First-principles data

hexagonal close-packed Mn, at 10 GPa, starting from hcp | r2SCAN | density of states N(E) averaged over approximately E_F ± 0.2 eV 1.190 states/eV per atom
N2O (space group No. 62) | DD-RSH-CAM | theoretical band gap 11.28 eV
Cs2H2SSe (space group P-1), P-1 order with 100% unlike pairs | HSE06 (remark: doubtful: it includes the strain energy of another functional's geometry) | E − E(P1 ordering) -1.229 meV per atom
C3H5AuClN (space group No. 11) | HSE06+BSE | binding energy of the lowest Q = 0 exciton 1.610 eV | E_X (lowest bright state) 3.409 eV | index of refraction n at a wavelength of 589 nm accounting for electron-hole attraction 1.909
ZrPdSn (space group No. 62) | r2SCAN (remark: doubtful: it relaxed to a cell whose proportions differ from the given one's by over 8%) | density of states N(E) averaged over approximately E_F ± 0.4 eV 0.372 states/eV per atom
ScLu5N6 (space group No. 12) | HSE06 | theoretical band gap 0.76 eV
MgCN2 (space group No. 166), -2% strain applied along the [0001] axis | G0W0+BSE | binding energy of the lowest Q = 0 exciton 1.176 eV | index of refraction n at a wavelength of 589 nm accounting for electron-hole attraction 1.912
NpCl3 (space group No. 176) | PET-OMat-S+D3(BJ) (machine-learned potential) | cell volume per atom 24.5 A^3/atom; vs expt.: volume = 25.36 Å³/atom (diffraction)
TiRuAl2 (space group No. 216), ε_biax = +2.25% in the (111) plane, all other strains zero | QSGW | theoretical band gap 0.58 eV
TaCo6Cu (space group No. 123), +3% strain applied along the [001] axis | PBEsol | unit-cell edge length a 3.541 Å | lattice parameter c 7.278 Å | calculated density 10.88 g/cm^3 | average distance from each atom to its closest neighbor 2.489 Å | minimum distance from Ta to its nearest neighbors 2.504 Å | d_max from Ta to its first coordination shell 2.594 Å
Na2AlH5 (space group No. 123), +3.6% isotropic strain within the (110) plane | EV93 | reciprocal of the direction-averaged inverse hole effective mass 1.154 m_e | median ħω of optical transitions 7.473 eV
Fe7Al (space group No. 225) | SevenNet-0 (machine-learned potential) | lowest zone-centre optic mode frequency (negative when imaginary) 17.17 1/cm
Mg2Y2O5 (space group No. 194) | MACE-MPA-0 (machine-learned potential) | cell volume per atom 14.7 A^3/atom
ordered SrMg0.25Zn0.75 (space group No. 141) | PBEsol | formation energy from the elements -0.10 eV/atom
HgTa2O6 (space group No. 136) | SevenNet-l3i5 (machine-learned potential) | cell volume per atom 13.2 A^3/atom
BaAl2TiO6 (space group I-42m) | MACE-MPA-0 (machine-learned potential) | lowest zone-centre optic mode frequency (negative when imaginary) -262.8 1/cm